Computed values

| Compound | Symmetry | Case | measured | Functional | Remark | Result |
|---|---|---|---|---|---|---|
| LiK2BiF6 (lithium potassium bismuth fluoride) | No. 148 | - | - | HSE06 hybrid DFT | - | calculated minimum vertical band gap 6.396 eV |
| cubic BAs | F-43m | +0.8% uniaxial strain along [110] | unstrained BAs (F-43m): smallest direct gap = 4.12 eV (298 K, ellipsometry) | MS2 | - | calculated minimum vertical band gap 3.814 eV |
| RbGeSbBr6 | No. 149 | +2% strain applied along the [0001] axis | - | MS-B86bl | - | calculated minimum vertical band gap 2.898 eV |
| ordered Zr0.75Hf0.25O2 | No. 121 | - | - | ωB97X | - | calculated minimum vertical band gap 11.02 eV |
| ordered Ge0.2Si0.8C | No. 119 | with the lattice vectors of SnSi4C5 | - | GFN1-xTB (tight binding) | - | calculated minimum vertical band gap 2.322 eV |
| ordered Mg0.75Zn0.25S | No. 65 | - | - | HSEsol | - | calculated minimum vertical band gap 2.431 eV |
| Ga5AlAs6 (gallium aluminum arsenide) | No. 157 | - | - | HSEsol | - | calculated minimum vertical band gap 1.376 eV |
| ordered SnS0.25Se0.25Te0.5 | No. 160 | - | - | DFT (PBEsol) | - | calculated minimum vertical band gap 0.268 eV |
| In5GaSe3S3 | No. 156 | +2.25% (0001) biaxial strain | - | HSE06+D3(BJ) | - | calculated minimum vertical band gap 0.920 eV; elastic strain energy 7.988 meV/atom; mean in-plane stress σ_∥ (positive = tensile) 2.124 GPa |
| CsInS2 | I-4m2 | - | - | WC | - | calculated minimum vertical band gap 1.640 eV |
| MgY2GeO6 | No. 148 | - | - | GW (G₀W₀@HSE06) | - | calculated minimum vertical band gap 7.611 eV |
| Sr4SnTe5 | I4/mmm | - | - | HSE06 hybrid DFT | - | calculated minimum vertical band gap 1.240 eV; hole effective mass (harmonic mean over directions) 0.159 m₀ |
| ordered MgSe0.2Te0.8 | No. 119 | -1% (001) biaxial strain | - | HSEsol | - | calculated minimum vertical band gap 2.927 eV |
| wurtzite zinc telluride | - | - | ZnTe (P63mc): band gap = 2.3 eV (nanostructure, micro-photoluminescence of single nanowires at room temperature) | HSE06 hybrid DFT | - | calculated minimum vertical band gap 2.277 eV |
| Ba2SbBr | No. 123 | - | - | HSE06 hybrid DFT | doubtful | calculated minimum vertical band gap 0.305 eV |
| Cd4SSe3 | Pmn21 | - | - | r2SCAN meta-GGA | - | calculated minimum vertical band gap 1.221 eV |